Simulation summary

At the PBEsol level, ScGaSb2 (space group R-3m) shows a cell volume per atom of 23.9 Å3/atom. Measurements on BaTiO3 (Pm-3m) find a volume of 12.86 Å³/atom (diffraction). At the PBE level, cubic BaTiO3 (space group Pm-3m) shows a cell volume per atom of 13.1 Å3/atom. According to PET-OMAD-S (machine-learned potential), HfNbC2 (space group R-3m) has a cell volume per atom of 11.6 Å3/atom. At the PET-OMAD-S (machine-learned potential) level, KLuAg8Sb4 (space group C2/m) (at 3 GPa) shows a cell volume per atom of 20.5 Å3/atom. When Na (Im-3m) is measured, the volume is 39.49 Å³/atom (293 K, diffraction). At the PBEsol level, bcc Na shows a cell volume per atom of 36.3 Å3/atom. At the r2SCAN level, NbWTi2O8 (space group Cm) (+1% biaxial strain in the (001) plane) shows a cell volume per atom of 12.6 Å3/atom. According to PET-OMat-S (machine-learned potential), ordered Sc0.75Ga0.25N (space group Pmmm) has a cell volume per atom of 11.2 Å3/atom. At the MACE-MPA-0 (machine-learned potential) level, PdCo2 (space group C2/m) shows a cell volume per atom of 12.6 Å3/atom. At the PBE level, GaAl3N4 (space group P3m1) shows a cell volume per atom of 10.9 Å3/atom. At the PBE level, Ti3Ru5RhAl3 (space group P4mm) shows a cell volume per atom of 14.1 Å3/atom. According to r2SCAN, stannite-type Cu2ZnGeTe4 (+0.5% biaxial strain in the (001) plane) has a cell volume per atom of 27.3 Å3/atom. According to MACE-MPA-0 (machine-learned potential), HfSnO4 (space group I4_1/a) has a cell volume per atom of 11.6 Å3/atom. At the MACE-MPA-0 (machine-learned potential) level, La2ScAlO6 (space group I4/m) (-0.8% biaxial strain in the (001) plane) shows a cell volume per atom of 12.1 Å3/atom. At the PET-OMat-S (machine-learned potential) level, ordered Hf0.4Zr0.2Ti0.4N (space group I4/mmm) (-1.5% biaxial strain in the (001) plane) shows a cell volume per atom of 10.8 Å3/atom. According to PBEsol, Ni2W3 (space group Immm) has a cell volume per atom of 13.7 Å3/atom. According to PBEsol, TaNbCN (space group P3m1) (at 7.5 GPa) has a cell volume per atom of 10.4 Å3/atom. Experimentally, Ba3SrTa2O9 (P63/mmc) has a volume of 16.34 Å³/atom (diffraction). According to r2SCAN, Ba3SrTa2O9 (space group P6_3/mmc) has a cell volume per atom of 16.7 Å3/atom. At the PBE level, Pr7Co4Pb13 (space group P4/m) shows a cell volume per atom of 26.9 Å3/atom. According to PET-OMat-S (machine-learned potential), half-Heusler LiAuSb has a cell volume per atom of 22.2 Å3/atom. At the PBEsol level, TiMoN2 (space group P-6m2) (-0.5% biaxial strain in the (0001) plane) shows a cell volume per atom of 9.6 Å3/atom. According to CHGNet 0.3.0 (machine-learned potential), Th2MnN3 (space group C2/m) has a cell volume per atom of 14.5 Å3/atom. At the PET-OMat-S (machine-learned potential) level, SnGe7Si4 (space group Cm) (-0.75% biaxial strain in the (010) plane) shows a cell volume per atom of 23.2 Å3/atom. At the PBE level, CoRu (space group Pm-3m) shows a cell volume per atom of 12.6 Å3/atom. According to PBE, ZrRuN2 (space group R-3m) has a cell volume per atom of 10.7 Å3/atom. According to PBEsol, Sn2GeTe3 (space group P-3m1) has a cell volume per atom of 29.3 Å3/atom. As measured, InSb (F-43m) has a volume of 34.12 Å³/atom (diffraction). According to r2SCAN+rVV10, InSb (space group P4/nmm) has a cell volume per atom of 28.9 Å3/atom. According to PET-OMat-S (machine-learned potential), WTiO4 (space group Cmmm) (-2.4% uniaxial strain along [001]) (remark: doubtful: it relaxed to a cell whose proportions differ from the given one's by over 8%) has a cell volume per atom of 11.5 Å3/atom. At the LAK level, RuNiCo2 (space group P4/mmm) (remark: doubtful) shows a cell volume per atom of 12.6 Å3/atom. According to PBEsol, Ga2AlN3 (space group P3m1) has a cell volume per atom of 11.1 Å3/atom. Experimentally, LiAg2Sn (Fm-3m) has a volume of 17.90 Å³/atom (293 K, diffraction). At the r2SCAN level, Heusler LiAg2Sn (space group Fm-3m) shows a cell volume per atom of 18.2 Å3/atom. According to PET-OMat-S (machine-learned potential), CuAlW2O8 (space group C2/c) has a cell volume per atom of 10.9 Å3/atom. According to PET-MAD-S 1.6 (machine-learned potential), ordered Mg0.5Zn0.5 (space group P-6m2) (+0.75% biaxial strain in the (0001) plane) has a cell volume per atom of 18.2 Å3/atom.